crystal  space group  theory  phonon-corrected volume V at room temperature from the r2SCAN meta-GGA [A^3/atom]  lab value
Co4Fe5Si3  No. 156  r2SCAN, at 300 K with vibrations  10.92  -
lithium tetraborate  No. 110  r2SCAN, at 300 K with vibrations  9.04  volume = 8.85 Å³/atom (diffraction)
La3Te4Br  Pnma  r2SCAN, at 300 K with vibrations  34.95  -
NdTbO3  P3m1  r2SCAN, at 300 K with vibrations  14.80  -